Al₂As₄Ga₅Sb₃ (R3m), (101̄0) plane strained biaxially by -1.5%; GAM; cell volume per atom 26.9 Å^3/atom
CuRhTe₄ (P2/m), uniaxially strained by +0.8% along [100]; DFT-PBEsol; cell volume per atom 23.8 Å^3/atom
Sc3InO (Pmmm); DFT-r2SCAN; cell volume per atom 18.0 Å^3/atom
Ca2MgAl3 (R-3m); BLYP; cell volume per atom 23.6 Å^3/atom
AuLiO₂Te₂Y₂ (P4̄m2); DFT (LDA); cell volume per atom 18.7 Å^3/atom
Cl₂FLu (C2/c), at p = 8 GPa; MS0; cell volume per atom 17.7 Å^3/atom
BiOsSb (Pmn2₁); DFT-PBEsol; cell volume per atom 22.5 Å^3/atom
GaNi₂V (Fm3̄m); DFT-HSE06; cell volume per atom 11.8 Å^3/atom; vs experiment: volume 12.23 Å³/atom (diffraction)
IrPtW₂ (P4/mmm); PET-OMat-S (machine-learned potential); cell volume per atom 15.4 Å^3/atom
Ca2CuSi (Amm2); PET-OMAD-S (machine-learned potential); cell volume per atom 23.5 Å^3/atom
AsBaCdH (P4/nmm); DFT-r2SCAN; cell volume per atom 23.3 Å^3/atom
VRh2Pt (P4/mmm); DFT-PBEsol; cell volume per atom 13.6 Å^3/atom
Al₃AsNP (P3m1); vdW-DF2; cell volume per atom 18.9 Å^3/atom
AlSb (F-43m); DFT (LDA); cell volume per atom 28.4 Å^3/atom; vs experiment: volume 28.86 Å³/atom (diffraction)
AgCuIn₂Te₄ (I4̄); PBEsol+D3; cell volume per atom 30.1 Å^3/atom
In2Ga5N7 (I-4m2); PET-OMAD-S (machine-learned potential); cell volume per atom 12.5 Å^3/atom
A15 Cr₃Ir; DFT-PBEsol; cell volume per atom 12.1 Å^3/atom; vs experiment: volume 12.85 Å³/atom (diffraction)
InGa3As2Sb2 (Amm2), at 2 GPa; DFT-r2SCAN; cell volume per atom 26.4 Å^3/atom
CdPb₃S₆Sn₂ (Pm), at p = 6 GPa; DFT-r2SCAN; cell volume per atom 22.9 Å^3/atom
Au₄HfMn (C2/m); r2SCAN+rVV10; cell volume per atom 17.4 Å^3/atom
F₆HgSn (R3̄); vdW-DF2; cell volume per atom 16.0 Å^3/atom
Nb₅W (C2/m); HSE12s; cell volume per atom 17.4 Å^3/atom
hexagonal germanium dioxide; DFT (LDA); cell volume per atom 12.8 Å^3/atom; vs experiment: volume 13.53 Å³/atom (diffraction)
calcium selenogallate (Cccm); DFT-PBEsol; cell volume per atom 24.5 Å^3/atom; vs experiment: CaGa2Se4 (Fddd): volume 25.00 Å³/atom (diffraction)
Tl2SnTe (I-42d); DFT-r2SCAN; cell volume per atom 39.3 Å^3/atom
yttrium sulfide (R3̄c); SevenNet-0 (machine-learned potential); cell volume per atom 25.7 Å^3/atom; vs experiment: Y2S3 (P21/m): volume 23.57 Å³/atom (293 K, diffraction)
Co (Pm-3n); HSE12; cell volume per atom 12.0 Å^3/atom; vs experiment: Co (Fm-3m): volume 11.17 Å³/atom (diffraction)
YHTe2 (P21/m); rVV10; cell volume per atom 29.7 Å^3/atom
Fe₂NiPt₃ (C2/m); EAM (force field); cell volume per atom 12.8 Å^3/atom
ordered ZnS₀.₂₅Se₀.₇₅ (P4̄3m), at p = 6 GPa; Stillinger-Weber (force field); cell volume per atom 20.7 Å^3/atom
ordered MgS₀.₅Te₀.₅ (R3m); PET-OMAD-S (machine-learned potential); cell volume per atom 27.5 Å^3/atom
BCaCu₃ (P6̄m2); r2SCAN+SOC; cell volume per atom 14.2 Å^3/atom